Au substituting for Ti (site 1 of 2) in La4Ti3O12 [R-3] (1 in 6) was studied in HSE06, where its calculated widest gap near the Fermi level equals 1.802 eV, its calculated gap between filled and empty levels equals 1.802 eV, its net spin moment of the cell equals 1 μB and its largest spin moment on one atom equals 0.376 μB. Experimentally, undoped La4Ti3O12 (R-3) has a band gap of 3.9 eV (powder, diffuse reflectance).

The point defect Sb_As (site 1 of 3) in orthorhombic Al₆PAs₅ [#21] (1 out of 10) was studied in r2SCAN, where its calculated widest gap near the Fermi level equals 1.564 eV and its calculated gap between filled and empty levels equals 1.564 eV.

Within HSE06, the neutral point defect v_O (next to 1 Al, 1 Ga and 2 Ni) in orthorhombic NiGaAlO₄ [#74] (28 atoms/cell) (remark: not the ground state) is found to have a calculated widest gap near the Fermi level of 2.234 eV, a calculated gap between filled and empty levels of 2.234 eV, a net spin moment of the cell of 8 μB and a largest spin moment on one atom of 1.719 μB.

cubic FrRbMnF₆ [#216] was studied in HSE06, where its calculated widest gap near the Fermi level equals 5.397 eV, its calculated gap between filled and empty levels equals 5.397 eV and its largest spin moment on one atom equals 2.674 μB.

Within HSE06, the point defect S_Te in B3 BeTe (with 12.5% sulfur) is found to have a calculated widest gap near the Fermi level of 2.508 eV and a calculated gap between filled and empty levels of 2.508 eV. Experiment gives undoped BeTe (F-43m) a band gap of 2.8 eV.

trigonal GaAl₂P₃ [#156] was studied in PBEsol, where its calculated widest gap near the Fermi level equals 1.423 eV and its calculated gap between filled and empty levels equals 1.423 eV.

Mg2Cd3ZnS6 [P3m1] was studied in HSE12s, where its calculated widest gap near the Fermi level equals 2.811 eV and its calculated gap between filled and empty levels equals 2.811 eV.

Within B1WC, the point defect Ge_Hg in cinnabar HgTe (1 out of 12) is found to have a calculated widest gap near the Fermi level of 1.253 eV and a calculated gap between filled and empty levels of 1.253 eV. Experimentally, undoped HgTe (F-43m) has a band gap of 0.0 eV (300 K).